Computed values

We ran MACE-MPA-0 (machine-learned potential) on InAl2NP2 (#44) and found that its mean atomic volume is 18 Å3/atom. We ran HSE06 hybrid DFT on ordered AlP0.4As0.4Sb0.2 (#8) and found that its mean atomic volume is 23 Å3/atom. When Pt4NiGa (#65) is calculated with r2SCAN meta-GGA, the mean atomic volume is 14 Å3/atom. We ran SevenNet-0+D3(BJ) (machine-learned potential) on GeO2 (#12) and found that its mean atomic volume is 10 Å3/atom. Experiment gives GeO2 (P42/mnm) a volume of 9.26 Å³/atom (diffraction). We ran PET-OMAD-S (machine-learned potential) on TiRu5Al4 (P4/mmm) and found that its mean atomic volume is 13 Å3/atom. We ran MACE-MPA-0 (machine-learned potential) on Nb2Sn (#139) and found that its mean atomic volume is 19 Å3/atom. We ran DFT (PBEsol) on Cd3Hg2S3Se2 (C2) and found that its mean atomic volume is 26 Å3/atom. We ran DFT (PBEsol) on Zr4C2O (#12) and found that its mean atomic volume is 14 Å3/atom. When SrMgPt2Sn (#119) is calculated with DFT (PBEsol), the mean atomic volume is 22 Å3/atom. We ran DFT (PBEsol) on CsKAs3 (Fmmm) and found that its mean atomic volume is 35 Å3/atom. We ran r2SCAN meta-GGA on Rh2Au3Zn4 (P-3m1) and found that its mean atomic volume is 15 Å3/atom. We ran DFT (PBEsol) on K2CdSnS4 (#5) and found that its mean atomic volume is 28 Å3/atom. We ran DFT (PBEsol) on ScHfCu (#129) and found that its mean atomic volume is 19 Å3/atom. When CuAg3Cd2Ge2S4Se4 (C2) is calculated with DFT (PBEsol), the mean atomic volume is 23 Å3/atom. We ran MACE-MPA-0 (machine-learned potential) on Rh2NiZn3 (#123) and found that its mean atomic volume is 13 Å3/atom. We ran DFT (PBEsol) on AgZn2BO4 (I-42m) and found that its mean atomic volume is 10 Å3/atom.